Computed values

crystal	space group	case	functional	remark	result	expt.
monoclinic Na₂IrO₄(001)	C2/m, #12	15.7 Å thin film	vdW-DF-cx	-	average DOS within approximately ±0.2 eV of the Fermi level 0.596 states/eV per atom; spin polarisation in the vicinity of the Fermi level 79.80 %; maximum atom-resolved spin moment 0.480 Bohr magnetons	-
rhombohedral CdIn₄P₄Se	R3m, #160	-	PET-OMat-S (machine-learned potential)	-	formation enthalpy -0.30 eV/atom	-
cubic AuSnBi(110)	F4̄3m, #216	7.2 Å thin film	HSE	doubtful: the k-mesh, or the interpolation on it, may be too coarse	E_vac − EF 4.17 eV	-
cubic Sr₂FeNiO₆	Fm3̄m, #225	-	HSE	-	average DOS within approximately ±0.4 eV of the Fermi level 0.136 states/eV per atom; maximum atom-resolved spin moment 3.321 Bohr magnetons	-
cubic AlVO₄	F4̄3m, #216	-	EV93	-	average electronic part of the relative permittivity 2.517; static refractive index n(0) averaged over directions 1.587; birefringence (ne − no) 0.000	-
orthorhombic YCrO₃	Pnma, #62	-	r²SCAN	not the ground state	magnetization M 0.60 μB/atom	-
tetragonal W₃Mo₃RhPt	P4̄m2, #115	neutral vacancy on the Pt sublattice (V_Pt), 32-atom cell, chemical potentials of the pure elements	GGA-PBEsol	-	formation enthalpy 4.35 eV	-
monoclinic YAg₇Al₅	C2, #5	-	r²SCAN	-	a-axis lattice constant 10.68 Å; unit-cell parameter b 9.131 Å; lattice constant c 5.358 Å	-
tetragonal BaSrO₂	P4/mmm, #123	-	HSE	-	elastic stiffness coefficient c44 45.02 GPa; Poisson's ratio from the Hill-averaged bulk and shear moduli 0.266; aggregate compressional wave velocity VP 5.090 km/s; shear sound speed (polycrystalline) 2.875 km/s; elastic-constant Debye temperature TD 355.1 K	-
Nb₂IrPd	-	(110) slab, ≈8-Å-thick layer	r²SCAN	-	E_vac − EF 4.18 eV	-
orthorhombic HgZn₄SSe₄	F222, #22	-	HSE	-	energy at which optical absorption first reaches 10 per micrometre 2.815 eV; R at 589 nm 24.12 %; RI at 589 nm 2.907; 589 nm extinction coefficient 0.244; RI at 193 nm 2.955; 193 nm extinction coefficient 1.949	-
monoclinic La₃Ru₂Sn₇	P2/m, #10	Pb atom occupying a Sn lattice site (Pb_Sn) (site 3 of 4), 1 of 14 replaced	rMS-RPBEl	doubtful: it includes the strain energy of another functional's geometry	substitutional energy 0.63 eV	-
TiNbSe	P4/nmm	sheet, 1 layer	HSE12+SOC	-	calculated electronic band gap 0.00 eV	-
CuCoCl3Br	P1	-	GGA-PBEsol	-	average DOS within approximately ±0.4 eV of the Fermi level 0.663 states/eV per atom; modulus of rigidity (Hill average) 5.30 GPa; Young's modulus E in the Hill approximation 12.65 GPa; maximum atom-resolved spin moment 2.506 Bohr magnetons; Poisson's ratio from the Hill-averaged bulk and shear moduli 0.193; aggregate compressional wave velocity VP 2.030 km/s	-
tetragonal Sc₄Zr₅	I4/mmm, #139	-	GGA-PBEsol	without LO-TO splitting	ω_max(Γ) 212 1/cm	-
cubic Rh₃Ga(111)	Pm3̄m, #221	8.8 Å thin film	GGA-PBEsol	-	surface energy σ 1.73 J m-2	-
Zr2TiIr2In3	Amm2	(010) surface, 12.9 Å film	r²SCAN	-	E_vac − EF 3.90 eV	-
rhombohedral Ti₄WAl₂C₃	R3m, #160	neutral vacancy on the Ti sublattice (V_Ti) (site 4 of 4), supercell size: 40 atoms	HISS	-	average DOS within approximately ±0.4 eV of the Fermi level 0.272 states/eV per atom	-
hexagonal Hf₄C₂AsS(112̄0)	P6̄m2, #187	5.0 Å thin film	GGA-PBEsol	-	surface energy σ 2.51 J m-2	-
double perovskite Sr₂AlTaO₆	Fm3̄m, #225	Au atom occupying a Ta lattice site (Au_Ta), 1 of 4 replaced	GGA-PBEsol	doubtful	calculated largest gap near EF 1.826 eV	-
monoclinic ThZrTiO₆(010)	Cm, #8	7.8 Å thin film	HISS	-	conduction band minimum below the vacuum level 1.89 eV	-
orthorhombic CoSe2	Pnnm	(010) surface, 11.4 Å film	GGA-PBEsol	-	E_vac − EF 5.10 eV	-
Ba3Fe2SnO9	P4/mmm	Zn substituting for Fe, 1 in 4	r²SCAN	doubtful	spin polarisation in the vicinity of the Fermi level -12.26 %	-
monoclinic TiS₃	P2₁/m, #11	-	HSE06+D3	-	calculated electronic band gap 1.05 eV	optical gap 1.07 eV (at an unstated temperature, from the photocurrent's spectrum, on interconnected ribbons)
monoclinic MnPtSe₄	C2/m, #12	2D sheet, 1-layer	r²SCAN	not the ground state	magnetization M 0.50 μB/atom	-
hexagonal La₃ZnAl₃Si₂	P6̄2m, #189	-	LDA	-	average DOS within approximately ±0.2 eV of the Fermi level 0.381 states/eV per atom	-
tetragonal La₃PtTe₂	I4/mmm, #139	-	r²SCAN	-	average DOS within approximately ±0.2 eV of the Fermi level 0.873 states/eV per atom	-
monoclinic Co₄PdNi₂	Cm, #8	-	r²SCAN	-	calculated electronic band gap 0.00 eV	-
tetragonal LiCl(100)	P4₂/mnm, #136	13.1 Å thin film	GGA-PBEsol	-	calculated minimum vertical band gap 5.738 eV	bulk LiCl (rock-salt, Fm-3m): band gap 9.5 eV (approximate)
monoclinic WO₂	P2₁/c, #14	-	r²SCAN	-	average DOS within approximately ±0.4 eV of the Fermi level 0.150 states/eV per atom	-
orthorhombic In₃Ga₃Al₂P₈	P222, #16	Zn atom occupying an Al lattice site (Zn_Al), 1 of 4 replaced	r2SCAN-L	doubtful: it includes the strain energy of another functional's geometry	substitutional energy 1.45 eV	-
hexagonal SrRh₆GeAs₃	P6̄m2, #187	neutral native Sr interstitial (Srᵢ), supercell size: 33 atoms	SG4	-	average DOS within approximately ±0.4 eV of the Fermi level 0.457 states/eV per atom	-